Crystal, Symmetry, Case, Theory, Remark, Result, experimental value
LaMnO4(OH)2, F222, -, r²SCAN, -, formation energy -1.8 eV/atom, -
double perovskite barium iron molybdenum oxide, Fm3̄m, -, r²SCAN, -, volume 13 Å³/atom, volume = 13.13 Å³/atom (diffraction)
CrAs2O7, P-1, element: Li, r2SCAN+U, -, mean voltage of filling it with Li 4.56 V; capacity on filling it with Li 84 mAh/g, -
rhombohedral Cd₂KMn₂P₃, R3̄m, -, r2SCAN+rVV10, -, magnetic moment 0.0 μB/atom, -
Li5Ni2NbO8, Pc, -, r²SCAN, the magnetic order is undecided, magnetic moment 0.0 μB/atom, -
Fe2ScOsO8, Cmmm, -, r2SCAN+U, -, formation energy -1.9 eV/atom, -
monoclinic Ge₂S₅Sr, Cm, -, r²SCAN, -, density 2.97 g/cm³; energy above competing phases 75 meV/atom; cohesive energy 3.91 eV/atom, -
hexagonal In₂Ni₃, P6₃/mmc, -, r²SCAN, -, magnetic moment 0.0 μB/atom, -
rammelsbergite (nickel diarsenide), Pnnm, -, r²SCAN, -, formation energy -0.3 eV/atom, -
MnSbF7, Cmcm, -, r2SCAN+U, -, largest atomic moment 4.02 μB; magnetisation 0.00 T; lead of parallel spins over the best other order -3.5 meV per magnetic atom, -
tetragonal EuRu₂Si₂, I4/mmm, -, r²SCAN, -, formation energy -0.8 eV/atom, -
tetragonal Au₃Ga₅La₂, P4mm, -, r²SCAN, -, magnetic moment 0.0 μB/atom, -
rhombohedral Al₃RhSc₂, R3̄m, -, "r2SCAN, harmonic", -, "lowest optical phonon at Γ (negative if imaginary) by r2SCAN 124 cm⁻¹; highest phonon at Γ without the LO shift by r2SCAN 452 cm⁻¹; lowest phonon among the waves that double the cell (negative if imaginary) by r2SCAN 82 cm⁻¹; most imaginary phonon (negative, or 0 if there is none) by r2SCAN 0 cm⁻¹; top of the phonon spectrum by r2SCAN 469 cm⁻¹; mean phonon frequency by r2SCAN 221 cm⁻¹", -
Nb4Co8Ga3Si, Pm-3m, -, r²SCAN, -, largest atomic moment 1.25 μB; magnetisation 0.51 T; size of the spin polarisation at Fermi level 100 %; lead of parallel spins over the best other order 160 meV per magnetic atom, -
RbFe2Cl2F5, I4/mmm, -, r²SCAN, -, density 3.38 g/cm³; energy above competing phases 77 meV/atom; cohesive energy 4.00 eV/atom, -
orthorhombic aluminium orthoborate, Pna2₁, -, HSE, -, formation energy -2.7 eV/atom, -
rhombohedral KPSn, R3̄m, -, HSEsol, -, magnetic moment 0.0 μB/atom, -
MgNi2TeO6, R3, -, "a Pourbaix diagram (r2SCAN+U, with tabulated energies of ions and oxides)", -, "largest share of its atoms other than O and H that dissolve or leave as gas at pH 14 from 0.6 to 1.5 V 75 %; volume of the solids with oxygen that it turns into where it is least stable at pH 14 from 0.6 to 1.5 V, over its own 0.4", -
monoclinic Fe₂Nd₅O₁₂, C2, -, r2SCAN+U, -, volume 14 Å³/atom, -
orthorhombic Cl₆MnNi₂, Pnnm, -, r2SCAN+U+rVV10, -, largest atomic moment 4.44 μB; magnetisation 0.00 T; lead of parallel spins over the best other order -46 meV per magnetic atom, -
orthorhombic BaCl₃Cs, Cmcm, -, GGA-PBE, -, formation energy -2.4 eV/atom, -
tetragonal AgF₈Mo, P4/n, -, r2SCAN+U, -, volume 13 Å³/atom, -
orthorhombic BCa₂FN₂, Pnma, -, r²SCAN, -, formation energy -2.1 eV/atom, -
monoclinic CoO₆Se₂Zn, C2, -, r2SCAN+U, -, volume 17 Å³/atom, -
cubic CdNSc₃, Pm3̄m, -, r²SCAN, -, shear modulus 88 GPa; Young's modulus 209 GPa, -
hexagonal As₄IO₆Rb, P6/mmm, -, r2SCAN+rVV10, -, density 4.53 g/cm³; energy above competing phases -47 meV/atom; cohesive energy 4.05 eV/atom, -
tetragonal B₄Fe₄Pr, P4₂/n, -, GGA-PBE, 4f moments left out, magnetic moment 0.1 μB/atom, -
orthorhombic K₂MnS₂, Ibam, -, r2SCAN+rVV10, -, density 2.51 g/cm³; energy above competing phases -39 meV/atom; cohesive energy 3.64 eV/atom, -
Ba2SrMoO6, C2/m, -, HSE, -, calculated least direct gap 3.66 eV, -
rhombohedral CoFe₃Mn₂O₈, R3̄m, -, r2SCAN+U, -, calculated least direct gap 0.56 eV, -
tetragonal NdO₄Pd₂, I4₁/a, -, GGA-PBE, 4f moments left out, magnetic moment 0.0 μB/atom, -
orthorhombic Ca₁₁La₇Os₂, Amm2, -, r²SCAN, -, largest atomic moment 0.65 μB; magnetisation 0.00 T; size of the spin polarisation at Fermi level 0.0 %; lead of parallel spins over the best other order -64 meV per magnetic atom, -